Q: What does PBE+D3(BJ) give for Cd$_3$SeTe$_2$ (space group P31m, #157)?
A: The calculated band gap is 0.42 eV.

Task: estimate the r²SCAN result for CdHgSTe (space group R3m, #160).
Answer: ΔH$_f$ -0.41 eV atom⁻¹

Q: What does GGA-PBEsol give for a 2D form of ordered Sn$_{0.5}$Ge$_{0.5}$S$_2$?
A: The ionisation energy is 6.48 eV.

Q: What does HSE06 give for Al3In5Ga2As10 (space group Pm)?
A: The calculated band gap is 0.99 eV.

Q: What does SCAN give for a neutral vanadium antisite on the Mn site in MnV (space group Pm$\bar{3}$m, #221) (32-site supercell) (remark: doubtful: the average over energy may be far from the value at the Fermi level itself, and can even change the other way)?
A: The density of states within about 0.4 eV of the Fermi energy is 0.416 states/eV per atom.

Task: estimate the HSE06+D3(BJ) result for the (001) surface plane of LuN (space group Fm$\bar{3}$m, #225) (11.9 Å slab).
Answer: ionisation energy 3.94 eV

Task: estimate the PET-OMAD-S+D3(BJ) (machine-learned potential) result for ordered GaAs$_{0.8}$Sb$_{0.2}$ (space group Cm, #8).
Answer: VRH shear modulus G 36.12 GPa, Young's modulus (Voigt–Reuss–Hill average) 91.51 GPa, Poisson's ratio (Voigt–Reuss–Hill average) 0.267, Vickers hardness H$_V$ from an empirical formula 5.455 GPa, longitudinal wave speed c$_L$ in a polycrystal 4.519 km s⁻¹ and shear sound speed (polycrystalline) 2.549 km s⁻¹

Task: estimate the GGA-PBEsol result for Co$_2$Fe$_5$Ni$_3$ (space group P2/m, #10).
Answer: calculated band gap 0.00 eV

Q: What does vdW-DF-cx give for Br$_3$FNa$_4$ (space group Pm$\bar{3}$m, #221)?
A: The bulk modulus B is 23 GPa.

Q: What does r²SCAN give for Mn$_{\mathrm{Hg}}$ (next to 3 S and 1 Te) in Hg$_3$S$_2$Te (space group P3m1, #156) (on 1 of 12 sublattice sites)?
A: The energy of substitution is -1.39 eV.

Task: estimate the HSE06@PBE result for ordered W$_{0.5}$Mo$_{0.5}$Se$_2$ (space group Pmma, #51).
Answer: calculated band gap 1.30 eV
Measurements on W0.5Mo0.5Se2 (monolayer, P63/mmc) find an optical gap of 1.57 eV (monolayer, 300 K, photoluminescence).

Q: What does rev-vdW-DF2 give for a 2D form of Cl$_2$NbS$_2$ (space group C2/m, #12) (layer count 1)?
A: The ΔH$_f$ is -1.18 eV atom⁻¹.